We ran r2SCAN+rVV10 on orthorhombic RbH<sub>2</sub>SeI (Pmma, orthorhombic) and found that its energy of formation is -0.66 eV/atom.

When orthorhombic CuRhFe<sub>2</sub> (Cmmm, orthorhombic) is calculated with r2SCAN meta-GGA, the volume is 12.7 Å³/atom.

We ran r2SCAN meta-GGA on monoclinic AsPO<sub>5</sub> (C2/c, monoclinic) and found that its volume is 10.6 Å³/atom. In the lab, AsPO5 (P212121) shows a volume of 11.14 Å³/atom (diffraction).

We ran r2SCAN meta-GGA on MoPd4Pt (P2/m) and found that its colour CIELAB (L*) is 88, its colour CIELAB (a*) is 0.00, its colour CIELAB (b*) is 2 and its colour CIELAB (C*) is 2.

We ran r2SCAN meta-GGA on double perovskite He<sub>2</sub>CaZrF<sub>6</sub> and found that its electron density of states mass is 13 m_e, its effective density of conduction states at 300 K is 1.2e+21 per cm³, its distance to the next conduction band is 0.00 eV, its hole mass is 5.6 m_e, its hole density of states mass is 21 m_e and its effective density of valence states at 300 K is 2.4e+21 per cm³.

When LiAgTiF6 (P-31c) is calculated with r2SCAN meta-GGA, the volume is 13.2 Å³/atom.

When monoclinic Ga<sub>2</sub>NiCl<sub>8</sub> (C2/c, monoclinic) is calculated with r2SCAN+U+rVV10, the hole mass (at 14° from the normal to the ab plane) is 6.9 m_e, the hole mass (along b) is 9.8 m_e and the hole mass (at 14° from a) is 15 m_e.

We ran r2SCAN meta-GGA on Ti5Co4Au (P4/mmm) and found that its interband ε2 (3 eV) is 25 and its interband ε2 (5 eV) is 9.9.